Computed values

Calculations on a sheet of In2GaS3 with SCAN yield a conduction band minimum below the vacuum level of 4.1 eV.

With rSCAN, we obtain for a (100)-oriented surface of WMoN (I$\bar{4}$m2) (4.2 Å film) a work function φ of 4.1 eV.

With DFT-PBE, we obtain for a (100)-oriented surface of CoNiSi$_4$ (C2/m) (6.2 Å film) a work function φ of 5.0 eV.

With MACE-MPA-0 (machine-learned potential), we obtain for the $\mathrm{Zn_{Ga}}$ defect (site 2 of 3) in Ga$_3$Al$_5$As$_8$ (P3m1) (1 in 9) a ΔE$_{sub}$ of 0.6 eV.

Calculations on NiAs-type CrSb (P63/mmc) with DFT-r2SCAN yield a net spin moment of 1.5 μB per atom.

As measured, bulk SnSe (orthorhombic layered, Pnma) has a smallest direct gap of 1.06 eV (single crystal, 300 K, spectroscopic ellipsometry). With GLLB-SC, we obtain for a 2D sheet of alpha-tin monoselenide (1 layer) a calculated minimum direct band gap of 1.788 eV.

Calculations on a (11$\bar{2}$0)-oriented surface of α-sodium aluminate (R$\bar{3}$m) (8.6 Å film) with PBEsol+D3(BJ) yield a conduction band minimum below the vacuum level of 1.7 eV.

With PET-OMat-S (machine-learned potential), we obtain for the $\mathrm{v_{Ge}}$[0] defect (site 2 of 9) in SnGe$_3$ (P3m1) (36-atom cell, Sn-rich) a defect formation energy of 2.1 eV.

Calculations on Cd$_5$S$_3$SeTe (R3m) with PET-OMat-S (machine-learned potential) yield a wavenumber of the lowest-lying optical phonon at the Brillouin zone centre (negative if imaginary) of 24.69 cm^-1.

Calculations on the $\mathrm{Bi_{Mo}}$ defect in WMoSSe$_3$ (P3m1) (1 in 4) with DFT-HSE06 yield a calculated HOMO-LUMO gap of 0.000 eV and a largest on-site spin moment of 0.285 μB.

Calculations on a (11$\bar{2}$0)-oriented surface of thallium bismuth selenide (R$\bar{3}$m) (4.3 Å film) with DFT-PBE yield a conduction band minimum below the vacuum level of 3.3 eV.

Calculations on W$_2$CuAl$_5$ (P4/mmm) with DFT-r2SCAN yield a density of electronic states g(E) within roughly 0.4 eV on either side of the Fermi level of 0.115 states/eV per atom.

Calculations on the $\mathrm{Mn_{Ni}}$ defect in RuNiAl$_2$ (Fm$\bar{3}$m) (1 in 8) with rev-vdW-DF2 (remark: doubtful: it includes the strain energy of another functional's geometry) yield a ΔE$_{sub}$ of 0.7 eV.

With MACE-MPA-0 (machine-learned potential), we obtain for Ag substituting for Ni (next to 1 Ge, 6 Ni and 6 Si) in Ni4GeSi3 (R3) (1 in 16) a ΔE$_{sub}$ of 2.5 eV.

Calculations on a 2D sheet of CuNi$_2$I$_6$ (C2/m) (2 layers) with r2SCAN+rVV10 (remark: not the ground state) yield a calculated band gap of 0.0 eV.

Calculations on the (100) surface of Li2HfO3 (C2/m) (18.7 Å film) with HSE06@PBE yield a calculated minimum direct band gap of 6.395 eV.

Measurements on ZnS (phase not stated) find an ionisation energy of 7.5 eV (photothreshold). With DFT-PBEsol, we obtain for a (11$\bar{2}$0)-oriented surface of 15R-zinc sulphide (7.6 Å film) an ionization energy of 6.1 eV.

Calculations on AuInSn (I4mm) with DFT-PBE yield a formation enthalpy of -0.1 eV/atom.

Calculations on InAlO$_3$ (Cm) with DFT-PBEsol yield a formation enthalpy of -2.2 eV/atom.

Calculations on the $\mathrm{Ga_{i}}$[0] defect in In$_3$GaSe$_3$S (P3m1) (32-atom cell, from the pure elements) with PET-OMAD-S+D3(BJ) (machine-learned potential) yield a defect formation energy of 1.1 eV.

With DFT (LDA), we obtain for a (11$\bar{2}$0)-oriented surface of Ga$_3$PAsSb (P3m1) (6.1 Å film) a conduction band minimum below the vacuum level of 5.0 eV.

With RPBE, we obtain for a (100)-oriented surface of matlockite (PbFCl) (10.2 Å film) a conduction band minimum below the vacuum level of 2.7 eV.

With DFT (LDA), we obtain for RuNiAl$_6$ (P$\bar{6}$m2) a wavenumber of the lowest-lying optical phonon at the Brillouin zone centre (negative if imaginary) of 98.64 cm^-1.

Calculations on the $\mathrm{Li_{i}}$[0] defect in aluminum arsenide (54-atom cell, Al-rich) with DFT-r2SCAN yield a defect formation energy of 0.4 eV.